Simulation summary

Mn3Si2O(PO4)6 (space group R-3) | r2SCAN+U | computed E_gap 2.2 eV
Cs3WAsSe3 (space group Pnma) | HSE | computed E_gap 2.1 eV
GeAs (space group Cmce) | HSE | computed E_gap 1.5 eV [expt.: GeAs (monoclinic layered, C2/m): band gap 0.8 eV (single crystal, 77 K, scanning tunnelling spectroscopy)]
CsKLi4Se2S (space group C2/m) | HSE | computed E_gap 3.3 eV
CaWN2 (space group P63/mmc) | QSGW | computed E_gap 0.8 eV
NiNb2O6 (space group P42/mnm) | HSE | computed E_gap 3.6 eV [expt.: NiNb2O6 (columbite-type orthorhombic, Pbcn): band gap 2.2 eV]
galena (PbS) | HSE | computed E_gap 0.8 eV [expt.: band gap 0.4 eV (galena)]
Gd3MgAlSi3O10N2 (space group I41/a) | HSE | computed E_gap 4.0 eV
ordered Sr0.5Ca0.5Sn3 (space group R-3m) | r²SCAN | computed E_gap 0.0 eV
ZrAl4C4 (space group P-3m1) | HSE | computed E_gap 0.3 eV
Ga2WN4 (space group Fd-3m) | HSE | computed E_gap 2.7 eV
KZnHTe (space group P63mc) | DD-r2SCANH with spin-orbit coupling | computed E_gap 3.5 eV
ordered NaHoSn0.5Ge1.5Te4 (space group Pm) | HSE (remark: 4f levels left out) | computed E_gap 1.0 eV
AgCd2InS4 (space group Cmmm) | HSE | computed E_gap 0.8 eV
Hg2Zn5Al2Se6S4 (space group P-4m2) | HSE | computed E_gap 1.5 eV
Sc3Ti2Ge3 (space group P63/mcm) | r²SCAN | computed E_gap 0.0 eV